compound	space group	system	theory	result	observed
SrZn₂	P6₃/mmc	-	r2SCAN	mean atomic volume 22 Å^3/atom	SrZn2 (Imma): volume 24.28 Å³/atom (diffraction)
BaNiF₄ (barium nickel fluoride)	Cmc2₁	-	HSE06	net magnetic moment μ 0.0 μB/atom	-
CsKTe	Pbca	-	r2SCAN	mean atomic volume 45 Å^3/atom	-
WMnB	Pnma	-	r2SCAN	formation enthalpy -0.4 eV/atom	-
Ca₅Sb	P6₃/mmc	-	r2SCAN	formation enthalpy -0.3 eV/atom	-
Mn₄NiRh₂Pd	I4/mmm	-	r2SCAN	formation enthalpy -0.4 eV/atom	-
LaOsBH	P4/nmm	-	r2SCAN	incompressibility 95 GPa	-
cubic elpasolite Cs₂NaEuCl₆	-	-	PBE	mean atomic volume 33 Å^3/atom	-
Ti2Co	I4/mcm	-	PBE	crystallographic density Dx 5.74 g/cc; energy relative to competing phases 24 meV atom⁻¹; cohesive energy (E_coh) 5.46 eV/atom; N(EF) 1.37 per eV per atom	-
K₄Nb₄V₂O₁₇	P3m1	-	PET-MAD, harmonic, on a structure that the potential relaxed and DFT didn't	lowest zone-center optical phonon frequency (MLIP, imaginary shown as negative) -88 cm-1; ML-potential frequency of the top Gamma-point phonon excluding the LO shift 1071 cm-1; lowest cell-doubling zone-boundary phonon frequency (MLIP, imaginary modes shown as negative) -88 cm-1; most negative phonon frequency (MLIP, 0 if no imaginary modes) -88 cm-1; maximum phonon frequency (machine-learning potential) 1071 cm-1	-
YPd₂Pt	Cmcm	-	r2SCAN	mean atomic volume 17 Å^3/atom	-
α-cesium perrhenate	-	-	HSE06	computed minimum vertical gap between the valence and conduction bands 5.87 eV	-
Na₂OsTaO₆	P2₁/c	transition: Néel	r2SCAN linear response, Monte Carlo	AFM transition temperature T_N from linear-response Jij 561 K	-
Cu4CrBr7	F-43m	-	r2SCAN+U	shear modulus μ 10 GPa; Young's modulus 27 GPa	-
BePO2N	Cc	-	an optimally tuned hybrid (PBE-based)	computed Eg^dir − Eg (optimally tuned hybrid) 0.19 eV; tuned short-range Hartree–Fock exchange fraction 33.1 %; Wannier spread Ω of the orbital used for tuning 4.50 Å²	-
B2 IrAl	-	-	r2SCAN	mean atomic volume 13 Å^3/atom	-
NaAg2MoF6	Fm-3m	-	r2SCAN+U	mean atomic volume 14 Å^3/atom	-
Dy₄Ir₇Sn₆	R-3m	-	r2SCAN	formation enthalpy -0.7 eV/atom	-
AlCrWO6	P42nm	-	r2SCAN+U, Reuss's bound at 300 K	Reuss bound on the bulk modulus at T = 300 K calculated with r²SCAN+U 227.3 GPa	-
Zr₃Ru₄Si₄	Immm	-	PBE	computed Eg 0.0 eV	-
Lu₃Ta₂O₉(OH)	P2₁/c	-	r2SCANh	crystallographic density Dx 9.28 g/cc; energy relative to competing phases 23 meV atom⁻¹	-
Cs₃PdAu	Pnma	-	PBE	computed minimum vertical gap between the valence and conduction bands 0.17 eV	-
ScCoIn₂	Cmcm	treated as non-magnetic	r2SCAN	formation enthalpy -0.2 eV/atom	-
epsilon-iron oxyhydroxide	-	-	r2SCAN	maximum altermagnetic splitting ΔE_max 0.52 eV; mean altermagnetic spin-splitting energy ⟨ΔE⟩ 0.110 eV; E(lowest non-altermagnetic order) − E(lowest altermagnetic order) 49.5 meV per magnetic atom	-